Calculated properties

Formula  Space group  System  expt.  Theory  Remark  Conduction band minimum below the vacuum level [eV]
Na3HF2  C2/m  (100) face, film thickness 10.0 Å  -  HSE06@PBE  -  0.85
rock salt BaTe  Fm-3m  (110) face, film thickness 12.5 Å  BaTe (cubic, Fm-3m): electron affinity 1.43 eV (298 K)  PBE+D3  -  2.12
AgCl  -  (001) film, about 11 Å thick  -  PBE0@PBE  -  3.64
Bi2Te3  R-3m  two-dimensional crystal, 2 ML  Bi2Te3 (R-3m): electron affinity 5.2 eV  PBE+D3  -  4.42
MgLiBi  F-43m  (110) face, film thickness 9.3 Å  -  rSCAN  doubtful: the cells may differ in a second way, such as a distortion that only some of them made, so their differences needn't come from the stated change  3.25
rock salt SnTe  -  (001) face, film thickness 6.3 Å  SnTe (cubic, Fm-3m): electron affinity 4.5 eV (298 K)  GGA-PBE  -  3.27
anti-Ruddlesden-Popper Sr4Sb2O  I4/mmm  (100) surface, 9.9 Å film  -  PBE+D4  -  2.27
AlGaAs2  P3m1  (11-20) face, film thickness 16.0 Å  -  LDA  -  4.28
Si3GeSn2  P3m1  (11-20) face, H-terminated 8.2 Å slab  -  rev-vdW-DF2  -  3.67
Al8Te4SeS3  -  neutral Se-on-Te antisite defect (Se_{Te}) (site 1 of 2) in a sheet, 32-site supercell  -  LDA  doubtful  4.17
zinc-blende AlP  F-43m  (110) surface, 15.6 Å film  -  revPBE+D3(BJ)  -  4.35
ilmenite-type LiNbO3  R-3  (0001) face, film thickness 4.7 Å  LiNbO3 (R3c): electron affinity 1.5 eV  LDA  -  2.92
monoclinic KO3Cl  P2_1/m  (010) face, film thickness 5.6 Å  -  GGA-PBEsol  -  1.35
InAl3N4  Cm  (010) face, film thickness 4.8 Å  -  GGA-PBEsol  -  4.14
Ga2AlAs3  Imm2  (010) face, film thickness 6.1 Å  -  HSE06@PBE  -  4.64
Ga3P2As  I-4m2  (100) surface, 5.8 Å film  -  MS2  -  5.02
BaLa2HfO6  -  slab cut parallel to the (001) plane, roughly 9 angstroms thick, using the ordered phase's crystallographic axes, outermost lanthanum atoms replaced by bismuth  -  GGA-PBE  -  2.43
BiSbSeTe2  P21/m  sheet, 2 layers  -  r²SCAN+D3(BJ)  -  4.42
In3As2Sb  I-4m2  (100) face, film thickness 8.8 Å  -  HSE  -  3.80
B1 CaS  -  (001) face, film thickness 14.1 Å  -  PW91  -  2.43
SiO2  Cc  (010) face, film thickness 4.4 Å  SiO2 (amorphous): electron affinity 0.9 eV (298 K)  LDA  -  3.11
NaNO2  Imm2  (100) surface, 7.1 Å film  -  GGA-PBEsol  -  3.13
wurtzite BeO  P63mc  (10-10) surface, 7.0 Å film  BeO (P63mc): electron affinity 1.5 eV  AM05  -  1.33
Sb2Se2Te  -  neutral vacancy on the Se sublattice (V_{Se}) (3-fold site) in a sheet, -1.5% in-plane biaxial strain, 35-atom supercell  -  HSE06@PBE  doubtful  4.32
β-Ga2O3  C2/m  (100) face, film thickness 17.9 Å  electron affinity 4 eV (single crystal, (100) face, photoemission spectroscopy)  GGA-PBEsol  -  4.81
MgZn3O4  Amm2  (010) face, film thickness 11.9 Å  -  PW91  -  5.85
2H-WTe2  P63/mmc  sheet, 1 layer  -  r²SCAN  -  3.57
Cu3In2AlO6  C2/m  (100) face, film thickness 7.1 Å  -  GGA-PBE  -  5.42
Cd3S2Se  P3m1  (11-20) surface, 4.3 Å film  -  HSE06@PBE  -  3.69
Sn4Se3S5  Cm  sheet, 1 layer  -  PBE+D3(BJ)  doubtful  5.30
In2GaSe2S  Cm  sheet, 1 layer  -  HSE06@PBE  -  4.16
Ga3AlAs2P2  Cm  (010) face, film thickness 5.9 Å  -  r²SCAN+D3(BJ)-ATM  -  4.90